Computed values

Zr5In4 [I4/mmm] by r2SCAN => shear modulus 42 GPa, Young's modulus (Y) 110 GPa
Sc₆(CN₂)₃N₄ [R3̄m] by r2SCAN => volume per atom 12 A^3/atom
PaGa₃ [P6₃/mmc] by r2SCAN => magnetic moment per atom 0.0 μB/atom
CsLaZnTe₃ [Cmcm], Cu dopant on a Zn site by r²SCAN, against HSE06's band edges => acceptor ionization energy ΔE_A from the valence band edge 0.70 eV, distance of the deepest charge transition level from the closer band edge 0.70 eV, photon energy ħω_max at the maximum of the defect emission band 1.27 eV, classical energy barrier to non-radiative capture at the defect 1.16 eV
ZnAl₂SiN₄ [Cm] by r2SCAN => D_calc 4.08 g/cm^3, energy above the convex hull of competing phases 5 meV/atom, atomization energy per atom 5.36 eV per atom
In16SnSe8S15 [Cm] by HSEsol => magnetic moment per atom 0.0 μB/atom
WB3 [P-3m1], (10-11) surface by r2SCAN => surface energy 3.3 J/m²
Ba5Sn4O13 [I4/mmm], (001) surface by r2SCAN => VBM depth below vacuum 3.9 eV
Ag₂MgSn₂Cl₈ [P1̄] by HSE06 => valence-band N_v*K* at the HSE06 level 2.7, smallest principal hole effective mass (HSE06) 0.68 m_e, maximum effective mass of holes over all directions with the HSE06 hybrid functional 6.18 m_e, minimum vertical separation between the two highest valence bands near the VBM (HSE06) 0.02 eV, assured hole Fermi surface complexity factor (HSE06) 2.7, assured hole density-of-states effective mass (HSE06) 2.83 m_e
VW [Pm-3m] by r2SCAN => B_0 259 GPa
Be3AlPON4 [P21] by r²SCAN+rVV10 => shear modulus 168 GPa, Young's modulus (Y) 403 GPa
Mg₈ZnMo₁₅O₃₂ [Cm] by r²SCAN+U => magnetic moment per atom 0.0 μB/atom
Ni₃W₇O₂₀ [Cmmm] by r2SCAN => formation energy -2.0 eV per atom
Li₃Ca₂PN₄ [P2₁], gap: HSE06, wavelength: 589, thickness: 500 by r²SCAN with independent particles and HSE06's gap, at long wavelengths => long-wavelength refractive index (IPA) 2.08, Δn(ω→0) in the IPA 0.065
Ba₂La₂NiCu₅ [P2₁/m] by a learned potential, on a structure that the potential relaxed and DFT didn't => volume after relaxation with a machine-learning interatomic potential instead of DFT 25.34 A^3/atom, MLFF formation energy E_form of the MLFF-optimised structure without DFT re-optimisation -0.099 eV per atom, MLIP energy above competing phases (MLIP-relaxed structure, no DFT relaxation) 56 meV/atom
MgV₂O₆ [C2/m] by HSE06 => volume per atom 13 A^3/atom; vs observed: volume 11.28 Å³/atom (diffraction)
Ba₂Pd₃Ag₈Cd₆ [R3̄m] by r2SCAN => magnetic moment per atom 0.0 μB/atom
NbGeSb [P4/nmm] by r2SCAN => magnetic moment per atom 0.0 μB/atom
Zr₂TaRe₃(011̄5) surface [R3̄m] by r2SCAN => surface energy 3.0 J/m²
RbHf₈Nb₃N₁₂ [P6̄m2] by r2SCAN => B_0 234 GPa
Th₂N [R3̄m], He interstitial defect by r2SCAN => He binding energy (one added atom) -1.48 eV, partial atomic volume of a single added He atom 8.3 Å^3, total magnetic moment of the cell with one extra He atom relative to the pristine cell -0.05 Bohr magnetons
ScC(210) surface [Pnma] by r2SCAN => surface energy 1.7 J/m²
Lu₁₅RuW₈O₄₈ [P2] by r2SCAN (remark: the magnetic order is undecided) => maximum local magnetic moment 3.21 Bohr magnetons, saturation magnetisation μ_0M_s 0.07 T, min(E_non-FM) − E_FM -1 meV per magnetic atom
V₈O₁₅ [C2/m] by r2SCAN => maximum local magnetic moment 1.21 Bohr magnetons, saturation magnetisation μ_0M_s 0.46 T, abs(P(E_F)) 100 %, min(E_non-FM) − E_FM 9 meV per magnetic atom
TlInSe₂ [C2/c] by r²SCAN+rVV10 => B_0 25 GPa
TiRe4Si [Cmmm] by r2SCAN => shear modulus 166 GPa, Young's modulus (Y) 423 GPa
Ta₄₉Ni₁₁Si₁₂ [P422] by r2SCAN => volume per atom 16 A^3/atom
Ag₈Te [P4/nmm] by r²SCAN+rVV10 => shear modulus 21 GPa, Young's modulus (Y) 59 GPa
CsNdS2 [R-3m] by r2SCAN => electronic contribution to the dielectric constant from r2SCAN 4.66
Ba₂₅PbF₅₄ [Imm2] by r2SCAN => volume per atom 20 A^3/atom
Hf₂ZrN₂ [R3̄m] by r2SCAN => calculated band gap 0.0 eV
Ca₄MgPt₃ [I4/mcm] by r2SCAN => D_calc 7.11 g/cm^3, atomization energy per atom 4.27 eV per atom, density of states at the Fermi level 0.278 per eV per atom